{"formula": "Zn2MgS3", "sg": "P3m1", "xc": "GLLB-SC", "calculated direct band gap [eV]": 4.070}
{"formula": "BAlNP", "sg": "Pmc21", "xc": "HSE06@PBE", "calculated direct band gap [eV]": 1.828}
{"formula": "RbBe2BO3F2", "sg": "R32", "case": "-3% uniaxial strain along [0001]", "expt.": "unstrained RbBe2BO3F2 (R32): optical gap 7.75 eV (UV absorption edge)", "xc": "HSE06@PBE", "calculated direct band gap [eV]": 8.106}
{"formula": "ordered In0.125Ga0.625Al0.25Se", "sg": "P3m1", "xc": "r²SCAN+D3(BJ)", "calculated direct band gap [eV]": 1.313}